Calculated properties

compound & symmetry & case & functional & remark & result & expt. \\
\hline
boron nitride & #187 & - & rev-vdW-DF2 & doubtful: the result may have an error that comes from the set-up or the analysis & average electron effective mass 0.83 m0 & - \\
rock-salt NbC & Fm-3m & +2.4% biaxial strain in the (001) plane & PBE & - & atomic volume 12 Å3/atom & unstrained NbC (Fm-3m): volume = 11.16 Å³/atom (diffraction) \\
TaNbP$_2$ & #8 & - & r2SCAN+rVV10 & - & atomic volume 16 Å3/atom & - \\
ZnPbCl6 & R-3 & - & PBE & doubtful & mean electronic dielectric constant ε$_∞$ 6.302; zero-frequency electronic refractive index (directional average) 2.510 & - \\